DFT results

cubic BZO in Pm$\bar{3}$m, uniaxial strain ε = +1.5% along [001] / r2SCAN (remark: doubtful) / hole effective mass (harmonic mean over directions) 1.306 m₀
La2ScGaO6 in Fm-3m / PBE / V/N 12.7 Å³ per atom
PdSi in P213 / PBE / DOS within ~0.2 eV of E$_F$ 0.319 states/eV per atom
GaAl$_2$As$_3$ in P3m1 / HSE06@PBE / computed E$_{gap}$ 1.85 eV
HfZrGe2O8 in I-4, +1.5% biaxial strain in the (001) plane / HSE06@PBE / computed minimum vertical band gap 5.944 eV
Ba$_2$BiSbS$_6$ in C2/m / PBE / computed E$_{gap}$ 0.00 eV
CoNbS$_4$, two-dimensional (2D) nanosheet, uniaxial strain of +0.5% parallel to the shortest primitive vector / PBE / work function Φ 5.23 eV
SnPtS$_2$Se$_2$, two-dimensional (2D) nanosheet, biaxial strain ε$_∥$ = +1.2% / GLLB-SC / hole effective mass (harmonic mean over directions) 0.496 m₀
rutile titania in P4$_2$/mnm, +2.25% [100]/[001] shear strain / PW91 / hole effective mass (harmonic mean over directions) 3.314 m₀ [experiment: unstrained TiO2 (anatase, I41/amd): hole mass 0.8 m_e (298 K)]
stannous bromide (SnBr$_2$) in P4$_2$/mnm / r2SCAN / computed minimum vertical band gap 2.054 eV [experiment: SnBr2 (Pnma): band gap 3.5 eV (single crystal, 300 K, optical absorption)]
cubic perovskite BTO, under biaxial strain of +3% in the (110) plane / PBE / computed E$_{gap}$ 1.57 eV [experiment: unstrained BaTiO3 (Pm-3m): band gap 3.41 eV (thermal gap from high-temperature equilibrium conductivity (above 600 C), conductivity minimum vs PO2)]
MoReS$_4$ in P$\bar{6}$m2 / SCAN / DOS within ~0.2 eV of E$_F$ 0.565 states/eV per atom
MoPdGe in P$\bar{6}$2m / r2SCAN / DOS within ~0.2 eV of E$_F$ 0.801 states/eV per atom
Ti$_3$VO$_8$ in Cm, under biaxial strain of -1% in the (001) plane / MACE-MPA-0 (machine-learned potential) / V/N 12.1 Å³ per atom
NbMoS3Se in P3m1 / PBE+D3(BJ) / formation energy from the elements -0.99 eV/atom
TiNbCrN$_3$ in Imm2 / TPSS / computed E$_{gap}$ 0.00 eV